Simulation summary

r2SCAN+U predicts that orthoferrite YbFeO3 [Pnma] has a unit-cell edge length a of 5.562 Å, a unit-cell edge length b of 7.579 Å and a unit-cell edge length c of 5.237 Å. In the lab, it shows a = 5.557, b = 7.57, c = 5.233 Å (diffraction, on the paper's own axes).